MACE-MPA-0+D3(BJ) (machine-learned potential) run on cubic AlCoMn₂ (F-43m), substitutional Cd impurity at the Al site, 1 of 8 replaced finished: substitution energy = 2.8 eV
r²SCAN run on (1 0 0)-oriented orthorhombic ordered Mg₀.₅Cd₀.₅Te surface (Pmn2₁), film thickness 11.4 Å finished: surface energy = 0.3 J/m2
r²SCAN run on trigonal ordered Cs₀.₅Rb₀.₅CdP (P-3m1), substitutional Sb impurity at the P site, 1 of 8 replaced finished: lattice constant a = 4.479 Å, lattice constant c = 11.19 Å, mean distance from the doped site to its 3 nearest neighbours = 2.752 Å, change in volume per atom = 3.086 %
HSE06 run on orthorhombic Al₇As₄Sb₃ (Imm2), neutral antisite Sb on the As sublattice (site 1 of 2), calculated in a cell of 70 atoms finished: calculated widest gap near the Fermi level = 1.369 eV, calculated gap between filled and empty levels = 1.369 eV; vs measured: Al7As4Sb3 (alloy, F-43m): band gap = 1.64 eV (film, photocurrent spectrum)
SCAN+rVV10 run on orthorhombic ordered GaAs₀.₇₅Sb₀.₂₅ (Pmm2), substitutional Se impurity at the As site (site 1 of 2), 1 of 12 replaced (remark: doubtful: it includes the strain energy of another functional's geometry) finished: substitution energy = 0.5 eV
r2SCAN+D3(BJ) run on (1 0 0)-oriented orthorhombic ordered GaP₀.₆Sb₀.₄ surface (Imm2), film thickness 8.1 Å finished: ionization energy = 5.2 eV
r²SCAN run on (1 1 0)-oriented tetragonal InRu₄Hf₅ surface (P4/mmm), film thickness 6.7 Å finished: surface energy = 2.2 J/m2
HSE06 run on tetragonal ordered Ba₀.₅Sr₀.₂₅Ca₀.₂₅ (P4mm), neutral Ba interstitial, supercell size: 32 atoms, reference: pure elements (remark: doubtful: it includes the strain energy of another functional's geometry) finished: formation energy = 1.7 eV
HSE06+D3(BJ) run on LaTe2S (Cmcm), sheet, 1 layer (remark: doubtful) finished: work function = 4.9 eV
HSE06 run on eta-carbide Cr₃Nb₃C, substitutional Ta impurity at the Nb site, 1 of 12 replaced finished: substitution energy = -0.2 eV
MVS run on (1 0 1)-oriented tetragonal Ru₄WV₅ surface (P4/mmm), film thickness 11.7 Å finished: density of states within about 0.2 eV of the Fermi level = 0.962 states/eV per atom
r²SCAN run on (1 0 0)-oriented tetragonal BiAu₂Y₂ surface (P4/mbm), film thickness 11.8 Å (remark: doubtful) finished: density of states within about 0.2 eV of the Fermi level = 0.630 states/eV per atom
r²SCAN run on (10-10)-oriented hexagonal Hf₂Si surface (P-62m), film thickness 6.3 Å finished: surface energy = 2.3 J/m2
r²SCAN run on In2GaP2As (Cm), Sb substituting for P (site 2 of 4), 1 in 12 finished: substitution energy = 0.8 eV
r2SCAN+rVV10 run on tetragonal Pt₂Co (I4/mmm) finished: calculated band gap = 0.0 eV
r2SCAN+SOC run on Ta2IrAl3 (P63/mmc), neutral Ir vacancy, 36-atom cell, from the pure elements (remark: doubtful: it includes the strain energy of another functional's geometry) finished: formation energy = 3.5 eV
HSE06 run on (1 1 0)-oriented tetragonal AgMg₃Sr₄ surface (P4/mmm), film thickness 11.4 Å (remark: doubtful: it includes the strain energy of another functional's geometry) finished: surface energy = 0.5 J/m2
SevenNet-0 (machine-learned potential) run on orthorhombic ordered In₁.₅Al₁.₅BN₄ (Cmm2), neutral N vacancy (site 4 of 4), supercell size: 32 atoms, reference: pure elements finished: formation energy = 1.6 eV
PBEsol run on LaRuGe (P4/nmm), neutral Ru vacancy, 24-atom cell, from the pure elements finished: formation energy = 1.5 eV
HSE06 run on triclinic RhMn₂Se₄ (P1), neutral Mn vacancy (6-fold site), calculated in a cell of 35 atoms finished: net spin moment of the cell = 1.821 μB, largest spin moment on one atom = 4.487 μB
optPBE-vdW run on (11-20)-oriented trigonal Cu₂CeLiP₂ surface (P-3m1), film thickness 4.0 Å finished: largest spin moment on one atom = 0.869 μB
PET-OMAD-S (machine-learned potential) run on rhombohedral W₆Ti (R-3m), neutral Ti vacancy, Ti-rich case, periodic cell with 28 atoms finished: formation energy = 4.1 eV
PET-OMat-S (machine-learned potential) run on cubic Hf3N4 (I-43d), Ag substituting for Hf, 1 in 24 finished: substitution energy = 8.3 eV
PBEsol run on monoclinic TcSrO₃ (C2/m) finished: formation energy = -2.2 eV/atom
HISS run on cubic WTa (Fd-3m) finished: calculated band gap = 0.0 eV
PBEsol run on infinite-layer SrCuO2 (P4/mmm), Te substituting for Cu, 1 in 8 (remark: doubtful: the average over energy may be far from the value at the Fermi level itself, and can even change the other way) finished: density of states within about 0.4 eV of the Fermi level = 0.158 states/eV per atom
vdW-DF2 run on GaZnTi, slab model of the (11-20) surface, approximately 8 Å thick, with Pb on the outermost Ga sites finished: calculated band gap = 0.0 eV
r2SCAN+D3(BJ)+SOC run on hexagonal AlTaTiC (P-6m2) finished: density of states within about 0.4 eV of the Fermi level = 0.320 states/eV per atom
PBEsol+U run on orthorhombic TaO₂F (Imma), substitutional Hf impurity at the Ta site, 1 of 8 replaced (remark: doubtful) finished: net spin moment of the cell = 0.325 μB, largest spin moment on one atom = 0.035 μB
r²SCAN run on Cr2AgS4 (I41/amd), Hg substituting for Ag, 1 in 4 finished: substitution energy = -0.4 eV
PBEsol run on rhombohedral GaAgTe₂ (R3m), substitutional Sb impurity at the Te site (next to 1 Ag and 3 Ga), 1 of 14 replaced finished: density of states within about 0.4 eV of the Fermi level = 0.231 states/eV per atom
r2SCAN-L run on orthorhombic IrTiSc (Pnma) finished: density of states within about 0.4 eV of the Fermi level = 0.948 states/eV per atom